Calculated properties

Compound  Symmetry  System  experiment  Functional  Volume per atom [A^3/atom]
hexagonal magnesium diboride  -  -1.5% uniaxial strain parallel to [112̄0]  unstrained MgB2 (P6/mmm): volume = 9.68 Å³/atom (diffraction)  mBEEF  9.3
Cs₄OBrI  I4mm, #107  -  -  PBEsol  43.4